Simulation summary

monoclinic MnScNa₂O₄ (space group P2/m); DFT (PBEsol); formation energy -2.30 eV per atom
tetragonal Y₃Ag₄SbO₄S₄ (space group I4mm); SevenNet-0 (machine-learned potential); lowest optical phonon at the zone centre (negative if imaginary) -51.40 cm⁻¹
tetragonal CaSiN₂ (space group P4/nmm); MACE-MPA-0 (machine-learned potential); formation energy -1.03 eV per atom
rhombohedral CdCr₂C (space group R3m), on the lattice of Cr2AlC; r2SCAN meta-GGA; elastic Debye temperature 608.2 K
tetragonal ZrHfO₄ (space group P4̄m2); r2SCAN meta-GGA; calculated smallest direct gap 4.926 eV
tetragonal NbTl₂Br₂I₄ (space group I4/mmm); DFT (PBEsol); density of states within about 0.2 eV of the Fermi level 0.833 states/eV per atom
UCuP2 (space group I4/mmm), +4.5% biaxial strain in the (001) plane; PET-OMat-S (machine-learned potential); energy relative to the unstrained cell 34.12 meV/atom; mean in-plane stress, positive in tension 6.601 GPa
triclinic C₆H₁₇AsN₂O₅ (space group P1̄); HSE06+D3; calculated smallest direct gap 5.579 eV
rhombohedral Ga₄CdSb₄S (space group R3m), +2.4% uniaxial strain along [11-20]; DFT (PBEsol); energy relative to the unstrained cell 3.446 meV/atom; uniaxial stress, positive in tension 1.728 GPa
h-GaTe, at 4 GPa; DFT-LDA; volume 26.6 Å³ per atom; vs experiment: GaTe (C2/m) at ambient pressure: volume 29.94 Å³/atom (diffraction)
tetragonal PtPdCdGe₂ (space group I4̄m2); r2SCAN+SOC; density of states within about 0.2 eV of the Fermi level 0.347 states/eV per atom
RaPdCl6 (space group R-3m); r2SCAN+rVV10 (remark: doubtful); electron effective mass 0.55 electron masses